Co2Ni3Cu3 [P4mm], +2% biaxial strain in the (110) plane
functional: DFT-PBEsol
a: 2.463 Å
cell parameter along the c axis: 14.32 Å
calculated density: 9.271 g/cm³
avg. NN distance rNN: 2.432 Å
smallest first-neighbour distance of nickel: 2.419 Å
maximum first-shell bond length around nickel: 2.544 Å

SnGe7Si2 [R3m], biaxial ε∥ = +0.75%, (0001) plane
functional: PET-OMat-S (machine-learned potential)
atomic volume: 24.6 Å³ per atom

AgIn2 [I4/mmm]
functional: r2SCAN+D3(BJ)
calculated band gap: 0.00 eV
experiment: AgIn2 (C16, I4/mcm): band gap = 0 eV (a metal, no gap)

zincblende zinc(II) oxide, uniaxial strain ε = +1.5% along [111]
functional: RPBE
atomic volume: 12.7 Å³ per atom
experiment: unstrained ZnO (P63mc): volume = 11.90 Å³/atom (298 K, diffraction)

HfNb5N6 [P-6m2]
functional: vdW-DF2
atomic volume: 11.7 Å³ per atom

Be4PdZn [F-43m], at the lattice parameters of Be4CuZn
functional: DFT-PBE
avg. NN distance rNN: 2.274 Å
average of the 16 shortest interatomic distances from the Pd site: 2.555 Å

Re3Fe3Pt2 [Amm2]
functional: DFT-PBEsol
heat of formation: -0.09 eV/atom

NbTe2 (niobium(IV) telluride), 2D form, under an in-plane biaxial strain of -1.2%
functional: DFT-PBE
calculated band gap: 0.00 eV

HfWTe8 [P422]
functional: DFT-PBEsol
a: 6.478 Å
cell parameter along the c axis: 6.857 Å
calculated density: 7.983 g/cm³
avg. NN distance rNN: 2.836 Å

NbWMo3 [Fmm2]
functional: revPBE
atomic volume: 16.5 Å³ per atom

Cd5Sn [R32], -1% biaxial strain in the (0001) plane
functional: DFT-PBE
N(E) within ~0.2 eV of EF: 0.411 states/eV per atom
mean in-plane stress (negative in compression): -0.971 GPa

Hg5SSe4 [I-4m2]
functional: PET-OMAD-S (machine-learned potential)
remark: without LO-TO splitting
highest-frequency Γ mode without LO–TO splitting: 227 cm^-1

WMoSe4 [Pm]
functional: PBE+D3(BJ)
atomic volume: 20.2 Å³ per atom

AgCuSn2 [Pmma]
functional: RPBE
N(E) within ~0.2 eV of EF: 0.387 states/eV per atom

AgAl3 [C2/m], started as P-1
functional: WC
calculated band gap: 0.00 eV

BaAg2SnSe4 [I222]
functional: DFT-PBE
a: 7.146 Å
cell parameter along the b axis: 7.712 Å
cell parameter along the c axis: 8.571 Å
calculated density: 5.538 g/cm³
avg. NN distance rNN: 2.681 Å
smallest first-neighbour distance of silver: 2.565 Å
experiment: a = 7.115, b = 7.499, c = 8.338 Å (298 K, diffraction, on the paper's own axes), density = 5.941 g/cm³ (orthorhombic, X-ray density)